Calculated properties

According to r²SCAN, ErAl2Ge2 (space group P-3m1, #164) has a bulk modulus B of 80 GPa.
At the r²SCAN level, YMgGaGe2 (space group P3m1) shows a bulk modulus B of 69 GPa.
According to r²SCAN, Y12Ni6Sb (space group Im-3, #204) has a bulk modulus B of 60 GPa.
According to r²SCAN, Fe5Co4 (space group I4/mmm, #139) has a bulk modulus B of 199 GPa.
At the r²SCAN level, Mg2Rh3Ga (space group P-3m1, #164) shows a bulk modulus B of 157 GPa.
According to r²SCAN, RuPt3 (space group P4/nmm, #129) has a bulk modulus B of 286 GPa.
According to r²SCAN, PdTi3Se6 (space group R-3) has a bulk modulus B of 60 GPa.
According to r²SCAN, BaSrCu2P2 (space group P-3m1) has a bulk modulus B of 68 GPa.
According to r²SCAN, Mg4IrPd3 (space group P4/mmm) has a bulk modulus B of 117 GPa.
At the r²SCAN level, V6RhGe (space group Pm-3, #200) shows a bulk modulus B of 213 GPa.
At the r²SCAN level, Y5Rh4Ge10 (space group P4/mbm, #127) shows a bulk modulus B of 116 GPa.
According to r2SCAN+rVV10, C2H6N8O3Pb (space group P21/c) has a bulk modulus B of 32 GPa.
According to r2SCAN+U+rVV10, sodium tetrachloroferrate (space group P212121, #19) has a bulk modulus B of 16 GPa.
At the r²SCAN level, LaMnRuSi2 (space group I-4m2) shows a bulk modulus B of 120 GPa.
At the r²SCAN level, Rb5NpO6 (space group C2/m, #12) shows a bulk modulus B of 36 GPa.
At the r2SCAN+rVV10 level, C10H14CoN8O2 (space group P-1, #2) shows a bulk modulus B of 17 GPa.
According to r2SCAN+rVV10, Ir3Te8 (space group R-3, #148) has a bulk modulus B of 80 GPa.
According to r2SCAN+rVV10, o-silicon phosphide has a bulk modulus B of 36 GPa.
According to r²SCAN, SrPt2InSb (space group P21/m, #11) has a bulk modulus B of 96 GPa.
At the r²SCAN level, Nb2VMo3 (space group P4/mmm, #123) shows a bulk modulus B of 228 GPa.
According to r²SCAN, Y3Ag4SnS8 (space group R-3m, #166) has a bulk modulus B of 71 GPa.
According to r2SCAN+rVV10, Sr5Bi3 (space group P63/mcm, #193) has a bulk modulus B of 31 GPa.
At the r²SCAN level, La12Cu6O25 (space group C2, #5) shows a bulk modulus B of 145 GPa.
According to r²SCAN, Ti6Mn5Co (space group Immm) has a bulk modulus B of 95 GPa.
According to r²SCAN, Ti5Mn4 (space group P-3m1, #164) has a bulk modulus B of 79 GPa.
According to r²SCAN, La2Ni3RuSi4 (space group P-4m2) has a bulk modulus B of 134 GPa.
At the r²SCAN level, beta-lutetium borate shows a bulk modulus B of 160 GPa.
According to r2SCAN+rVV10, MgZrSe3 (space group P21/m) has a bulk modulus B of 49 GPa.
According to r2SCAN+rVV10, α-V2O5 (space group Pmmn) has a bulk modulus B of 79 GPa. As measured, it has a bulk modulus of 50 GPa.
At the r2SCAN+rVV10 level, tin(II) telluride (space group Cmcm, #63) shows a bulk modulus B of 30 GPa. Experimentally, SnTe (Fm-3m) has a bulk modulus of 37.8 GPa (isotropic average of measured elastic constants).
At the r²SCAN level, β-YbAlB4 shows a bulk modulus B of 175 GPa.
According to r²SCAN, Sm3Ga5O12 garnet has a bulk modulus B of 174 GPa. Measurements on it find a bulk modulus of 169.27 GPa (garnet, cubic, 293 K, adiabatic, from single-crystal elastic constants, ultrasonic pulse).